At the r²SCAN level, CuZn2GaS4 in Pmn21 shows a net moment of 0.0 μB/atom.
According to r2SCAN+rVV10, GaBr in P-3m1 has a density of 4.31 g/cm³, a cohesive energy of 2.71 eV/atom and a states at Fermi level of 0.181 per eV per atom.
According to HSE, sulvanite Cu3NbSe4 in P-43m has a calculated least direct gap of 2.79 eV, a density of 5.27 g/cm³ and an energy above competing phases of -131 meV/atom. In experiments on Cu3NbSe4 (P-43m), the smallest direct gap is 2.45 eV (powder, optical absorption).
According to GGA-PBEsol, LuRh3 in Pm-3m has a net moment of 0.0 μB/atom.
At the r2SCAN+rVV10 level, La3SnSb in Cmmm shows an energy of formation of -1.1 eV/atom.
At the r²SCAN level, ScTe6Tm3 in C2/m shows a volume of 33 Å³/atom.
According to PBEsol with the coupling to phonons, SnZr2 in P4/nmm has a Sommerfeld coefficient γ of 6.56 mJ/(mol K²).
According to r2SCAN+rVV10, HgTe3Y4 in Pm-3m has a net moment of 0.0 μB/atom.